First-principles data

CoNiAl2 [P21, #4], [100] axis strained uniaxially by -2% | r2SCAN | volume: 11.8 Å³ per atom
cubic potassium borohydride [F-43m, #216], [110] axis strained uniaxially by +1% | PBE | hole mass (harmonic mean over directions): 1.658 m_e | energy relative to the unstrained cell: 0.014 meV/atom | uniaxial stress, positive in tension: 0.199 GPa
ordered KCl0.5Br0.5 [R-3m, #166], -3% (0001) biaxial strain, out-of-plane dimension fixed | PBE0@PBE | theoretical band gap: 6.77 eV
HfZrTiN3 [P-3m1], P-3m1 order with 33% unlike pairs | r2SCAN | theoretical band gap: 0.00 eV
Sc2AlGaN4 [P3m1], -3.6% uniaxial strain along [1-100], other dimensions held | PBEsol | electron effective mass: 0.31 electron masses
PbTiCSn [Pmm2, #25], at p = 2 GPa | PBE+D3(BJ) | lattice constant a: 3.445 Å | lattice constant b: 3.490 Å | lattice constant c: 7.026 Å | density: 7.583 g/cm³ | mean distance to the nearest neighbour: 2.254 Å | shortest distance from Sn to its first shell of neighbours: 2.138 Å
BaAlGa [P-6m2, #187] | rSCAN (remark: doubtful: it includes the strain energy of another functional's geometry) | formation energy: -0.42 eV per atom
GeSiO4 [C2221], -1% uniaxial strain along [001] | PBE | theoretical band gap: 4.22 eV
ordered Sn0.125Si0.875C [R3m, #160], -0.5% (0001) biaxial strain | GFN1-xTB (tight binding) | theoretical band gap: 1.78 eV
alabandite (manganese sulfide) | r2SCAN (remark: not the ground state) | formation energy: -1.05 eV per atom; vs experiment: formation enthalpy = -214 kJ/mol (298 K, thermochemical tables)
AgGaSSe [C2, #5], C2 ordering | PBE | hole mass (harmonic mean over directions): 0.230 m_e | energy relative to the I212121 order: 2.496 meV/atom
ordered AlAs0.5Sb0.5 [P-4m2, #115], +2% strain along the [110] axis, no transverse cell relaxation | PBE | theoretical smallest direct gap: 0.671 eV
Eu2Zn3Si [Pmc21] | PBE+U | largest spin moment on one atom: 6.740 μB
Y2InGaS6 [P-6m2], at 1.5 GPa | r2SCAN | volume: 23.3 Å³ per atom
RePdAs [P-62m, #189] | PBEsol | density of states within about 0.2 eV of the Fermi level: 0.789 states/eV per atom
Co2AuBi [P21, #4], at p = 4 GPa | r2SCAN | magnetic moment: 0.84 μB per atom
HfVCSi [R3m] | SevenNet-l3i5 (machine-learned potential) (remark: doubtful: it relaxed to a cell whose proportions differ from the given one's by over 8%) | shear modulus (Hill average): 74.27 GPa | Young's modulus (Hill average): 198.2 GPa | elastic constant C11: 291.9 GPa | elastic constant C12: 144.3 GPa | elastic constant C13: 152.5 GPa | elastic constant C33: 312.8 GPa
AuGaS2 [P3m1, #156] | r²SCAN+D3(BJ) | volume: 22.1 Å³ per atom
CoCu5Sn6 [P-3m1], +2% uniaxial strain along [1-100], other dimensions held | PBE | density of states within about 0.4 eV of the Fermi level: 0.477 states/eV per atom | energy relative to the unstrained cell: 2.602 meV/atom | uniaxial stress, positive in tension: 2.361 GPa
Pb3ZnO4 [Cm, #8] | rev-vdW-DF2 | formation energy: -1.14 eV per atom
Mo2SSe3, sheet, -1.6% biaxial strain in its plane | GLLB-SC | theoretical band gap: 2.24 eV
ZnTiCO [R3m, #160] | PBE | density: 4.561 g/cm³ | mean distance to the nearest neighbour: 1.928 Å | lattice constant a: 3.416 Å | lattice constant c: 15.27 Å | mean distance from the O site to its 4 nearest neighbours: 2.113 Å
ordered Sc0.75In0.125Al0.125N [Pmmm, #47], [100] axis strained uniaxially by -1.5% | PET-OMat-S+D3(BJ) (machine-learned potential) | energy relative to the unstrained cell: 3.099 meV/atom | uniaxial stress, positive in tension: -5.968 GPa
BiSbI6, freestanding sheet, isotropic in-plane strain of +0.8% | WC | electron affinity: 3.93 eV
Cd3SnS2Se2 [P3m1, #156] | SCAN | electron effective mass: 0.24 electron masses
GaSc2BBi4 [P3m1] | PBE | density: 6.516 g/cm³ | mean distance to the nearest neighbour: 2.689 Å | lattice constant a: 4.334 Å | lattice constant c: 15.77 Å | mean distance from the Sc site to its 4 nearest neighbours: 2.892 Å
Ca3CoCrO6 [R-3c, #167] | PBE+U | lattice constant a: 9.248 Å | lattice constant c: 10.63 Å
Ti2MoPtSi4 [Pm] | PBEsol | formation energy: -0.51 eV per atom
Ge5Si [P3m1, #156], +2.25% (11-20) biaxial strain | MACE-MPA-0 (machine-learned potential) | energy relative to the unstrained cell: 10.78 meV/atom | mean in-plane stress, positive in tension: 3.230 GPa
VAlO3 [Pnma, #62] | PBE+U (remark: doubtful: it includes the strain energy of another functional's geometry) | energy relative to the R32 structure: -91.18 meV/atom
WV2CrN4 [P-3m1, #164] | PBE | density of states within about 0.2 eV of the Fermi level: 0.394 states/eV per atom
ordered Hg0.5Zn0.5S [P63mc, #186] | Stillinger-Weber (force field) | volume: 22.3 Å³ per atom